1. monoclinic Hf2N5NbW2 (Cm, monoclinic): PBEsol density 13.81 g/cm3, average nearest-neighbor distance 2.157 Å, lattice parameter a 9.843 Å, lattice parameter b 4.354 Å, lattice constant c 6.985 Å, interaxial angle β in the conventional cell 134.5 deg
2. MgIn3 (P4/mmm), started as Cmmm: PBE density 5.968 g/cm3, average nearest-neighbor distance 3.231 Å, lattice parameter a 3.357 Å, lattice constant c 9.107 Å, minimum nearest-neighbour distance for In 3.189 Å
3. Pt2Hg2O7 (Fd-3m), +2% uniaxial strain along [001]: PBE density 10.80 g/cm3, average nearest-neighbor distance 2.063 Å, d_min(Pt–first shell) 1.987 Å, largest Pt–ligand distance in the first coordination shell 2.005 Å, average transverse strain -0.621 %
4. tetragonal O6PbSrZr2 (P4/mmm, tetragonal): PBEsol density 6.719 g/cm3, average nearest-neighbor distance 2.236 Å, lattice parameter a 4.137 Å, lattice constant c 8.279 Å, average nearest-neighbor distance at the 6-coordinate Zr site 2.069 Å
5. trigonal Ga5SbSe2Te7 (P3m1, trigonal): r²SCAN+D3(BJ) density 6.312 g/cm3, average nearest-neighbor distance 2.754 Å, lattice parameter a 3.970 Å, lattice constant c 29.33 Å, average nearest-neighbor distance at the 6-coordinate Ga site 2.797 Å
6. monoclinic ordered PbGe0.25Sn0.75 (P2, monoclinic): r2SCAN density 7.086 g/cm3, average nearest-neighbor distance 2.806 Å, lattice parameter a 6.619 Å, lattice parameter b 6.659 Å, lattice constant c 6.686 Å, interaxial angle β in the conventional cell 90.20 deg
7. orthorhombic Br2OPbSn (Immm, orthorhombic): PBEsol density 6.623 g/cm3, average nearest-neighbor distance 2.569 Å, lattice parameter a 5.690 Å, lattice parameter b 9.404 Å, lattice constant c 9.405 Å, average nearest-neighbor distance at the 4-coordinate Br site 3.185 Å
8. tetragonal CsF6Pb2Rb (P4/mmm, tetragonal): PBEsol density 5.667 g/cm3, average nearest-neighbor distance 2.568 Å, lattice parameter a 4.774 Å, lattice constant c 9.600 Å, average nearest-neighbor distance at the 2-coordinate F site 2.394 Å
9. orthorhombic LaZn2 (Imma, orthorhombic): r2SCAN density 6.750 g/cm3, average nearest-neighbor distance 2.799 Å, lattice parameter a 4.672 Å, lattice parameter b 7.581 Å, lattice constant c 7.492 Å, average nearest-neighbor distance at the 4-coordinate Zn site 2.703 Å [measured: a = 4.689, b = 7.638, c = 7.593 Å (diffraction, on the paper's own axes)]
10. γ′-Co3Nb: PBEsol density 9.736 g/cm3, average nearest-neighbor distance 2.534 Å, lattice parameter a 3.583 Å, average nearest-neighbor distance at the 12-coordinate Nb site 2.534 Å
11. ScN (P63/mmc): LDA density 3.801 g/cm3, average nearest-neighbor distance 2.117 Å, lattice parameter a 3.667 Å, lattice constant c 4.423 Å, average nearest-neighbor distance at the 4-coordinate Sc site 2.141 Å [measured: ScN (cubic, Fm-3m): density = 4.21 g/cm³ (theoretical density)]
12. rhombohedral ordered InP0.5As0.5 (R3m, rhombohedral): PBE density 4.981 g/cm3, average nearest-neighbor distance 2.606 Å, lattice parameter a 4.291 Å, lattice constant c 21.04 Å, average nearest-neighbor distance at the 4-coordinate In site 2.629 Å